{"compound": "AuPtAg₄", "space_group": "P-3m1, No. 164", "system": "1 + 1 superlattice", "method": "HSEsol", "computed band gap [eV]": 0.00}
{"compound": "BiCuBa", "space_group": "P6₃/mmc, No. 194", "expt.": "volume 30.43 Å³/atom (diffraction)", "method": "PET-MAD-S 1.6 (machine-learned potential)", "mean atomic volume [Å³/atom]": 30.7}
{"compound": "In₂Ag₂La", "space_group": "I4/mmm, No. 139", "method": "PET-OMat-S (machine-learned potential)", "mean atomic volume [Å³/atom]": 25.3}
{"compound": "La₂C₂N₄BrCl", "space_group": "Pm, No. 6", "system": "1 + 1 superlattice", "method": "PBEsol", "computed band gap [eV]": 3.27}
{"compound": "AlIrFeHf", "space_group": "F-43m, No. 216", "method": "PBEsol+DMFT", "computed band gap [eV]": 0.00}
{"compound": "Ti₃Zr₃Sc₂P₄", "space_group": "Pmm2, No. 25", "system": "1 + 1 superlattice", "method": "LAK", "remark": "doubtful: it includes the strain energy of another functional's geometry", "E_form [eV per atom]": -1.01}
{"compound": "Pt₂YbAs₂", "space_group": "Fmmm, No. 69", "method": "r²SCAN", "crystallographic density Dx [g/cm^3]": 12.34, "avg. NN distance rNN [Å]": 2.631, "length of lattice vector a [Å]": 5.476, "cell length b [Å]": 7.507, "length of lattice vector c [Å]": 9.338, "average bond length from Pt to its 4 closest atoms [Å]": 2.561}
{"compound": "MnNbCo4", "space_group": "Pmma", "system": "2 + 2 superlattice", "method": "r²SCAN", "net magnetization [Bohr magnetons per atom]": 1.72}
{"compound": "Al₃CuNiCo", "space_group": "Pmma, No. 51", "system": "2 + 2 superlattice", "method": "PBEsol", "average bond length from Co to its 8 closest atoms [Å]": 2.469}
{"compound": "Ni₂MnTa", "space_group": "I4/mmm, No. 139", "method": "r²SCAN", "E_form [eV per atom]": -0.19}
{"compound": "AuNiHfSi₂", "space_group": "I-4m2, No. 119", "method": "r²SCAN", "density of electronic states g(E) within roughly 0.4 eV on either side of the Fermi level [states/eV per atom]": 0.330}
{"compound": "AgCdZn₄NiFe", "space_group": "Pmmm, No. 47", "system": "1 + 1 superlattice", "method": "SOGGA", "remark": "doubtful: it includes the strain energy of another functional's geometry", "E_form [eV per atom]": 0.03}
{"compound": "PbInTi₄", "space_group": "C2/m, No. 12", "system": "2 + 2 superlattice", "method": "r²SCAN", "density of electronic states g(E) within roughly 0.4 eV on either side of the Fermi level [states/eV per atom]": 0.985}
{"compound": "GaFeCr₂", "space_group": "Immm, No. 71", "method": "SevenNet-0 (machine-learned potential)", "Hill shear modulus [GPa]": 71.50, "Hill-averaged Young's modulus [GPa]": 193.9, "maximum zone-centre vibrational frequency of the computational cell [cm⁻¹]": 273.5, "Poisson's ratio (Hill)": 0.356, "polycrystalline P-wave velocity [km s⁻¹]": 6.266, "polycrystalline shear wave velocity [km s⁻¹]": 2.966}
{"compound": "MgCaRbCsSb₂", "space_group": "Pm, No. 6", "system": "2 + 2 superlattice", "method": "HSE06", "E_form [eV per atom]": -0.79}
{"compound": "Ga₂Pt₂La", "space_group": "P4/nmm, No. 129", "method": "PBEsol", "density of electronic states g(E) within roughly 0.4 eV on either side of the Fermi level [states/eV per atom]": 0.658}
{"compound": "TiRhCu2Ni2", "space_group": "P-4m2", "system": "2 + 2 superlattice", "method": "PBEsol", "Hill shear modulus [GPa]": 96.57, "Hill-averaged Young's modulus [GPa]": 251.3, "Poisson's ratio (Hill)": 0.301, "polycrystalline P-wave velocity [km s⁻¹]": 6.097, "polycrystalline shear wave velocity [km s⁻¹]": 3.251, "θD from elastic constants [K]": 472.7}
{"compound": "Ti3V3MoFe", "space_group": "R3", "system": "1 + 1 superlattice", "method": "MACE-MPA-0 (machine-learned potential)", "Hill shear modulus [GPa]": 22.36, "Hill-averaged Young's modulus [GPa]": 63.04, "maximum zone-centre vibrational frequency of the computational cell [cm⁻¹]": 239.0, "Poisson's ratio (Hill)": 0.409, "polycrystalline P-wave velocity [km s⁻¹]": 4.739, "polycrystalline shear wave velocity [km s⁻¹]": 1.855}
{"compound": "NbAs₂", "space_group": "C2/m, No. 12", "method": "PBEsol", "E_form [eV per atom]": -0.59}
{"compound": "CdTe", "space_group": "P6₃/mmc, No. 194", "method": "WC", "density of electronic states g(E) within roughly 0.4 eV on either side of the Fermi level [states/eV per atom]": 0.331}
{"compound": "Po3Bi2", "system": "sheet", "method": "HSE06+D3", "ionization potential (IP) [eV]": 5.18}
{"compound": "GaAlHgNi₃", "space_group": "Pmmm, No. 47", "system": "1 + 1 superlattice", "method": "LDA", "density of electronic states g(E) within roughly 0.4 eV on either side of the Fermi level [states/eV per atom]": 0.476}
{"compound": "Mn₂Ca₂SbAsH₂", "space_group": "P4mm, No. 99", "system": "1 + 1 superlattice", "method": "PBEsol", "remark": "not the ground state", "crystallographic density Dx [g/cm^3]": 5.155, "avg. NN distance rNN [Å]": 2.343, "length of lattice vector a [Å]": 3.874, "length of lattice vector c [Å]": 8.344, "average bond length from As to its 4 closest atoms [Å]": 2.388, "average bond length from Sb to its 4 closest atoms [Å]": 2.561}
{"compound": "Sn₂ZnMgSb₄", "space_group": "P222₁, No. 17", "system": "2 + 2 superlattice", "method": "r²SCAN", "E_form [eV per atom]": -0.15}